rhombohedral NiO (R$\bar{3}$m), (11$\bar{2}$0) plane strained biaxially by +1%; GGA-PBEsol; volume per atom: 8.8 A^3/atom [measured: unstrained NiO (Fm-3m): volume 9.11 Å³/atom (diffraction)]
monoclinic ordered Ge$_{0.625}$Si$_{0.375}$ (Cm), (001) plane strained biaxially by +3%; GGA-PBEsol; strain energy per atom: 18.33 meV atom⁻¹; mean in-plane stress σ$_∥$ (positive = tensile): 4.282 GPa